Calculated properties

* Mg<sub>3</sub>InHf<sub>4</sub>Co<sub>6</sub> in Pm, #6: HSE (remark: doubtful: the average over energy may be far from the value at the Fermi level itself, and can even change the other way) density of states N(E) averaged over approximately E<sub>F</sub> ± 0.4 eV 0.585 states/eV per atom
* LaCu<sub>5</sub> in F-43m, #216: vdW-DF-C09 ν<sub>VRH</sub> 0.349, longitudinal wave speed c<sub>L</sub> in a polycrystal 4.586 km/s, polycrystalline transverse sound velocity 2.207 km/s, θ<sub>D</sub> from elastic constants 302.7 K; vs experiment: LaCu5 (Haucke compound, P6/mmm): Debye temperature 258.9 K (polycrystal, calorimetric, low-temperature calorimetry)
* Na<sub>3</sub>YCl<sub>6</sub> in R-3, #148: GGA-PBEsol cell volume per atom 26.2 A^3/atom; vs experiment: Na3YCl6 (P21/c): volume 25.23 Å³/atom (293 K, diffraction)
* Ga<sub>4</sub>SiC<sub>4</sub> in P6<sub>3</sub>mc, #186: r²SCAN cell volume per atom 11.9 A^3/atom
* HfMnSe<sub>4</sub> in C2/m, #12: HSE density of states N(E) averaged over approximately E<sub>F</sub> ± 0.2 eV 0.165 states/eV per atom, spin polarisation in the vicinity of the Fermi level 85.60 %, largest single-site spin moment (m<sub>max</sub>) 3.801 μB
* AgCuZnSiS<sub>4</sub> in I-4, #82: r²SCAN average electron effective mass 0.23 m₀
* Cs<sub>2</sub>GaH<sub>4</sub>F in P4/mmm, #123: RS-DDH theoretical smallest valence-to-conduction band gap at the same k-point 3.610 eV, median energy of optical transitions 10.81 eV
* SiNH<sub>6</sub>F in R3m, #160, at 0.5 GPa: HSE06+D3 (remark: doubtful: two programs disagree under rev-vdW-DF2) c lattice constant 15.09 Å, shortest H–X distance (X in the first shell) 1.052 Å
* Y<sub>5</sub>Ti<sub>3</sub>N<sub>8</sub> in R-3m, #166, -0.8% uniaxial strain along [1-100]: N12 density of states N(E) averaged over approximately E<sub>F</sub> ± 0.4 eV 0.278 states/eV per atom, strain energy E<sub>s</sub> 0.872 meV/atom, uniaxial normal stress (compression negative) -2.736 GPa
* AsInS<sub>2</sub> in R3m, #160: DFT-LDA (remark: doubtful: it relaxed to a cell whose proportions differ from the given one's by over 8%) bulk modulus B 41 GPa
* AlIn3Ge4O14 in R-3m: HSE theoretical bandgap 3.36 eV
* Cs<sub>2</sub>LiCrBr<sub>6</sub> in P-3m1, #164, spins up-up-down: r²SCAN net spin moment 0.10 μ_B/atom
* Pt<sub>3</sub>S<sub>3</sub>TeSe<sub>2</sub> in Cm, #8, -0.8% biaxial strain in the (001) plane: HSEsol density of states N(E) averaged over approximately E<sub>F</sub> ± 0.2 eV 0.099 states/eV per atom
* Ba2GeSe4 in P21/m, +3% biaxial strain in the (100) plane: r²SCAN a-axis length 6.907 Å, b 7.354 Å, c lattice constant 9.477 Å, ρ<sub>calc</sub> 4.868 g/cm^3, mean nearest-neighbor separation 2.625 Å, shortest Ge–X distance (X in the first shell) 2.349 Å; vs experiment: Ba2GeSe4 (P21/m): a = 6.996, b = 7.094, c = 9.174 Å (diffraction structure determination, on the paper's own axes)
* Ba2SrY3Ag3Sn3 in Imm2, -2% biaxial strain in the (100) plane: SevenNet-l3i5 (machine-learned potential) cell volume per atom 29.3 A^3/atom
* CoPt<sub>2</sub>Cu<sub>3</sub> in Pmmm, #47: r2SCAN-L net spin moment 0.40 μ_B/atom
* rhombohedral perovskite KNbO<sub>3</sub>, +1.5% shear strain between [11-20] and [1-100]: DFT-LDA (remark: doubtful) hole effective mass m<sub>h</sub>* harmonically averaged over directions 1.418 m₀
* tetragonal CHN, at 2 GPa: HSE06+D3 theoretical smallest valence-to-conduction band gap at the same k-point 8.151 eV
* TiSeS<sub>4</sub> in P2/m, #10, -2.4% biaxial strain in the (100) plane: r²SCAN median energy of optical transitions 2.460 eV
* PbCdSn<sub>2</sub>Se<sub>4</sub> in P-1, #2: optB88-vdW (remark: doubtful: it includes the strain energy of another functional's geometry) energy relative to the ordered P2/m structure -5.641 meV/atom
* Cd<sub>3</sub>STe<sub>2</sub> in Imm2, #44: Stillinger-Weber (force field) Voigt–Reuss–Hill shear modulus 24.30 GPa, VRH Young's modulus 62.23 GPa, ν<sub>VRH</sub> 0.280, longitudinal wave speed c<sub>L</sub> in a polycrystal 3.758 km/s, polycrystalline transverse sound velocity 2.076 km/s, θ<sub>D</sub> from elastic constants 220.1 K
* C<sub>14</sub>H<sub>12</sub>F<sub>12</sub>I<sub>2</sub>N<sub>2</sub> in P-1, #2: r²SCAN (remark: doubtful) average electron effective mass 6.33 m₀
* MnNiTe<sub>2</sub>O<sub>8</sub> in P-3m1, #164: HSE12s (remark: doubtful: the run may have ended in a false, metastable or unconverged electronic or spin state) theoretical bandgap 1.86 eV
* LaYRu<sub>2</sub>CSi<sub>2</sub> in Cm, #8: HSE ΔH<sub>f</sub> -0.86 eV per atom